Calculated properties

HSE06+BSE predicts that AlB₃N₄ (Cm, monoclinic) (+0.8% uniaxial deformation along [100]) has a binding energy E_bind of the lowest momentum-direct exciton of 0.387 eV, a lowest optically allowed excitonic transition energy of 3.988 eV and a n(589 nm) with excitonic effects of 2.279.
CHGNet 0.3.0 (machine-learned potential) gives Ca₂MnO₃ (Immm, orthorhombic) a volume per atom of 13.7 Å³/atom.
PET-MAD-S 1.6 (machine-learned potential) gives In₅GaAsPSb₄ (Cm, monoclinic) (+0.5% uniaxial deformation along [100]) (remark: without LO-TO splitting) an ω_max(Γ) of 290 cm⁻¹.
TM predicts that Ag2Hf2NbPO10 (C2) has a me* of 0.50 m₀.
PBEsol predicts that YHfSb (I4/mmm) has a volume per atom of 24.1 Å³/atom.
HSE06+D3(BJ) predicts that SO2 (Aea2) has a computed Eg of 4.33 eV.
r2SCAN+D3(BJ) gives 2H-NbS₂ (P6₃/mmc, hexagonal) (-1.2% biaxial strain parallel to (0001)) an a-axis length of 3.293 Å, a lattice constant c of 12.00 Å, a mass per unit volume of 4.627 g/cm^3, a ⟨dNN⟩ of 2.462 Å, a distance from niobium to the closest atom in its first coordination shell of 2.462 Å and a first-shell Nb bond distance (max.) of 2.462 Å. Experiment gives unstrained NbS2 (P63/mmc) a = 3.33, c = 11.95 Å (X-ray diffraction). Experiment gives unstrained NbS2 (hexagonal, P63/mmc) a density of 4.41 g/cm³.
r2SCAN+rVV10 predicts that InGaSSe (C2/m, monoclinic) has an a-axis length of 10.72 Å, a unit-cell parameter b of 3.852 Å, a lattice constant c of 10.00 Å, a mass per unit volume of 5.033 g/cm^3, a ⟨dNN⟩ of 2.504 Å and a β (conventional cell) of 109.2 °.